Computed values

- A15 niobium-germanium: r²SCAN+rVV10 density of states within about 0.2 eV of the Fermi level 1.300 states/eV per atom
- rutile cupric fluoride [No. 136]: LDA density of states within about 0.2 eV of the Fermi level 1.015 states/eV per atom, largest spin moment on one atom 0.000 μB; vs measured: CuF2 (monoclinic distorted rutile, P21/c): ordered moment = 0.75 μB (for Cu, neutron powder diffraction)
- Ni2CaP2 [No. 139], in the LaNi2P2 lattice: GGA-PBE density of states within about 0.2 eV of the Fermi level 0.474 states/eV per atom
- WVAs2Cl2 [P-6m2]: GGA-PBE density of states within about 0.2 eV of the Fermi level 0.606 states/eV per atom
- ZrHfSi2 [Pmmn], on the lattice of ZrTiSi2: LDA density of states within about 0.2 eV of the Fermi level 0.387 states/eV per atom
- Hf2SiGe [No. 47], in the Ti2SiGe lattice: GGA-PBE density of states within about 0.2 eV of the Fermi level 0.347 states/eV per atom
- W2NbCN2 [No. 156]: GGA-PBEsol density of states within about 0.2 eV of the Fermi level 0.310 states/eV per atom, Drude plasma energy (mean over directions) 4.363 eV, Drude plasma energy (in the basal plane) 4.609 eV, Drude plasma energy (along c) 3.824 eV, resistivity times mean free path, ρλ (mean over directions) 13.03 10⁻¹⁶ Ω m², resistivity times mean free path, ρλ (in the basal plane) 12.04 10⁻¹⁶ Ω m²
- Ti2V2Si3Pd [No. 6]: AM05 density of states within about 0.2 eV of the Fermi level 0.739 states/eV per atom
- Zn2CaSb2 [No. 164], P = 1.5 GPa: GGA-PBEsol density of states within about 0.2 eV of the Fermi level 0.050 states/eV per atom
- ZrNbC2 [R-3m]: LDA density of states within about 0.2 eV of the Fermi level 0.322 states/eV per atom, mean Fermi velocity 6.210 10⁵ m/s
- AgIn3 [P63/mmc]: GGA-PBE (remark: doubtful) density of states within about 0.2 eV of the Fermi level 0.408 states/eV per atom
- In2Ag3Au [No. 187], P = 8 GPa: GGA-PBEsol density of states within about 0.2 eV of the Fermi level 0.210 states/eV per atom
- Nb3W4Ta [No. 65], applied [001]–[010] shear of +4.5%: r²SCAN density of states within about 0.2 eV of the Fermi level 0.675 states/eV per atom, energy relative to the unstrained cell 11.18 meV/atom, shear stress 4.747 GPa
- Cd4SnS3Te2 [I4mm], at 0.5 GPa: r²SCAN density of states within about 0.2 eV of the Fermi level 0.140 states/eV per atom
- silver(I) oxide [No. 164], in the Ti2O lattice: GGA-PBE density of states within about 0.2 eV of the Fermi level 0.560 states/eV per atom, mean Fermi velocity 4.408 10⁵ m/s, Drude plasma energy (mean over directions) 5.368 eV, Drude plasma energy (in the basal plane) 5.315 eV, Drude plasma energy (along c) 5.472 eV, resistivity times mean free path, ρλ (mean over directions) 9.195 10⁻¹⁶ Ω m²
- TiHfGe2Si2 [No. 5], +1.6% [001] uniaxial strain: GGA-PBE density of states within about 0.2 eV of the Fermi level 0.360 states/eV per atom, energy relative to the unstrained cell 3.379 meV/atom, uniaxial stress, positive in tension 4.145 GPa
- CrWTe4 [No. 187]: LDA density of states within about 0.2 eV of the Fermi level 0.552 states/eV per atom, spin polarisation near the Fermi level 34.75 %, largest spin moment on one atom 1.941 μB
- In2NSb [No. 156]: GGA-PBE (remark: doubtful) density of states within about 0.2 eV of the Fermi level 0.268 states/eV per atom, mean Fermi velocity 7.682 10⁵ m/s
- V2Ti2Si3Ge [No. 25], +3% [001] uniaxial strain: rSCAN density of states within about 0.2 eV of the Fermi level 0.616 states/eV per atom
- indium(III) antimonide [No. 59], -2% [010] uniaxial strain: GGA-PBE density of states within about 0.2 eV of the Fermi level 0.439 states/eV per atom, mean Fermi velocity 10.37 10⁵ m/s, uniaxial stress, positive in tension -1.226 GPa
- CrVCN [No. 160], P = 5 GPa: GGA-PBE density of states within about 0.2 eV of the Fermi level 0.648 states/eV per atom, mean Fermi velocity 2.392 10⁵ m/s, spin polarisation near the Fermi level 37.27 %, largest spin moment on one atom 1.899 μB
- Hg2Pt [No. 123]: GGA-PBEsol density of states within about 0.2 eV of the Fermi level 0.332 states/eV per atom, mean Fermi velocity 9.173 10⁵ m/s
- Hf3VCN3 [I4mm]: GGA-PBE (remark: doubtful) density of states within about 0.2 eV of the Fermi level 0.450 states/eV per atom
- TiHfGe2 [No. 38]: GGA-PBE density of states within about 0.2 eV of the Fermi level 0.456 states/eV per atom, mean Fermi velocity 4.228 10⁵ m/s